N4Ti3Zr (space group C2/m), +1.5% [001] uniaxial strain by WC → volume 10.1 Å³ per atom
HfMoO8Ti2 (space group Cmmm) by PBEsol → volume 11.1 Å³ per atom
Zn2SSe (space group P3m1), at 0.5 GPa by PBEsol → volume 20.7 Å³ per atom
Al3GaN4 (space group P3m1) by PET-OMat-S (machine-learned potential) → volume 10.9 Å³ per atom
Cd2MgS2Se (space group P3m1) by RPBE → volume 27.3 Å³ per atom
AlGaN2 (space group Ima2) by PBE → volume 11.2 Å³ per atom
Al2BiO6Sc (space group R3), biaxially strained by +3% in the (0001) plane by SevenNet-l3i5 (machine-learned potential) → volume 11.1 Å³ per atom
O9Pb3Ti2Zr (space group Pmm2), biaxially strained by +2% in the (010) plane by LDA → volume 13.2 Å³ per atom
rock-salt lead monotelluride (space group Fm-3m) by PET-OMAD-S (machine-learned potential) → volume 33.4 Å³ per atom; vs experiment: volume = 33.73 Å³/atom (diffraction)
TiZrO4 (space group R-3m), at 9 GPa by rigid-ion Morse (force field) → volume 10.2 Å³ per atom
AgAlB4C4 (space group P2/m) by PET-MAD-S 1.6 (machine-learned potential) → volume 9.6 Å³ per atom
Cd5Mg5S2Se8 (space group Cm) by PET-MAD-S 1.6 (machine-learned potential) → volume 26.8 Å³ per atom
B2 cobalt monoaluminide (space group Pm-3m), at 15 GPa by SevenNet-0 (machine-learned potential) → volume 10.9 Å³ per atom
AgCl6Cs2Ga (space group P4/mmm), at 2 GPa by PBEsol → volume 25.0 Å³ per atom
Pb3Sn3WO12 (space group R3) by PBEsol → volume 14.0 Å³ per atom
double perovskite caesium silver indium bromide (space group Fm-3m) by PBEsol → volume 32.5 Å³ per atom
half-Heusler CuMgSb (space group F-43m), biaxially strained by -1.5% in the (001) plane by PBE → volume 20.0 Å³ per atom; vs experiment: unstrained CuMgSb (F-43m): volume = 19.55 Å³/atom (diffraction)
cubic perovskite calcium metastannate (space group Pm-3m) by rigid-ion Morse (force field) → volume 12.9 Å³ per atom; vs experiment: volume = 10.97 Å³/atom (diffraction)
NiPd (space group P-3m1), -2.25% [1-100] uniaxial strain by MEAM (force field) → volume 13.0 Å³ per atom
white tin (elemental tin) by PET-MAD-S 1.6 (machine-learned potential) → volume 27.6 Å³ per atom; vs experiment: volume = 27.06 Å³/atom (298 K, diffraction)
O6Pb2SnTi (space group Amm2), biaxially strained by -0.5% in the (001) plane by WC → volume 13.3 Å³ per atom
D022 vanadium trialuminide by LDA → volume 14.0 Å³ per atom
CuFeNbO4 (space group P4322) by PBE+U → volume 13.2 Å³ per atom
indium(II) telluride (InTe) (space group I4/mcm), biaxially strained by +3% in the (001) plane by PBEsol → volume 32.0 Å³ per atom; vs experiment: unstrained InTe (Fm-3m): volume = 29.22 Å³/atom (diffraction)
SSb2SeTe (space group R3m) by PBE+D3(BJ) → volume 26.8 Å³ per atom
rutile manganous fluoride (space group P4_2/mnm) by PBEsol (remark: not the ground state) → volume 13.0 Å³ per atom; vs experiment: volume = 13.10 Å³/atom (diffraction)
rutile NiF2 (space group P42/mnm), +2.4% biaxial strain in the (001) plane by PBE+U → volume 11.7 Å³ per atom; vs experiment: unstrained NiF2 (P42/mnm): volume = 11.12 Å³/atom (diffraction)
Cd3HgTe4 (space group Pm), -1.5% [010] uniaxial strain by Stillinger-Weber (force field) → volume 33.7 Å³ per atom
AgAlO2 (space group P63/mmc) by PBEsol → volume 11.0 Å³ per atom; vs experiment: volume = 11.09 Å³/atom (diffraction)
AlGdN3Sc (space group Imm2) by PET-OMat-S+D3(BJ) (machine-learned potential) → volume 11.7 Å³ per atom
N8Sc7Y (space group P2/m) by PET-OMat-S (machine-learned potential) → volume 11.9 Å³ per atom
cubic potassium cadmium trifluoride by PET-MAD-S 1.6 (machine-learned potential) → volume 16.8 Å³ per atom; vs experiment: KCdF3 (Pnma): volume = 16.13 Å³/atom (diffraction)